First-principles data

Measurements on ZrW2O8 (P213) find a band gap of 4.0 eV. ZrW<sub>2</sub>O<sub>8</sub> (zirconium tungsten oxide) in P-3m1 was studied in r2SCAN+D3(BJ), where its computed energy band gap equals 4.04 eV.
Within HISS, the (100) surface of CuAsSe2 in Pna21 (11.4 Å film) (remark: doubtful: the cell's symmetry or starting geometry may have kept it from a lower structure) is found to have an ionization potential (IP) of 5.30 eV.
Within MGGAC, a neutral Zn vacancy (site 1 of 2) in Pd12Zn3Bi in P4/mmm (32-atom cell) is found to have a density of states within about 0.4 eV of the Fermi energy of 0.730 states/eV per atom.
Zr3NbAl2C2 in P3m1 was studied in PBEsol, where its wavenumber of the lowest-lying optical phonon at the Brillouin zone centre (negative if imaginary) equals 73.02 cm⁻¹.
Within PBEsol, Ta<sub>Sr</sub> in Sr<sub>2</sub>SnO<sub>4</sub> (strontium tin oxide) in Cmce (1-in-8 replacement) is found to have a substitution energy E<sub>sub</sub> of 2.36 eV.
Within PBEsol+D3(BJ), a sheet of SnZnTe2 in P63mc (3 layers) (remark: doubtful) is found to have a work function of 5.63 eV.
Within HSE06, Al<sub>B</sub> (site 1 of 3) in YB<sub>4</sub> (yttrium boride) in P4/mbm (1-in-32 replacement) is found to have a substitution energy E<sub>sub</sub> of 5.32 eV.
Within HSE06, the (001) facet of Cr<sub>3</sub>Mn<sub>4</sub> intermetallic in I4/mmm (9.7-Å-thick slab) is found to have a computed energy band gap of 0.00 eV.
Within r2SCAN+rVV10, a sheet of Ge6SnTe8 in R-3 (1 layer) is found to have an ionization potential (IP) of 5.20 eV.
Within LDA, an ultrathin sheet of ScSiSe<sub>3</sub> is found to have an ionization potential (IP) of 6.37 eV.
Measurements on undoped NbLiO3 (R3c) find a band gap of 3.97 eV (optical absorption edge). Within GW (G0W0@r2SCAN), Cu<sub>Li</sub> in trigonal NbLiO<sub>3</sub> (doped with 12.5% copper) is found to have a computed widest gap in the density of states around E<sub>F</sub> of 2.887 eV and a computed gap between the highest occupied and lowest unoccupied levels of 2.887 eV.
An ultrathin sheet of HfTa<sub>2</sub>Se<sub>6</sub> (hafnium tantalum selenide) in C2/m (1L nanosheet) was studied in HISS, where its work function equals 5.05 eV.